First-principles data

HSE06 hybrid DFT gives BaS<sub>3</sub> (space group P-42<sub>1</sub>m) (+0.5% biaxial strain in the (001) plane) a V/N of 25 Å³/atom. As measured, unstrained BaS3 (P21212) has a volume of 24.16 Å³/atom (diffraction). r2SCAN meta-GGA predicts that Co3InN (space group Pm-3m) has a magnetic moment per atom of 0.7 μB/atom.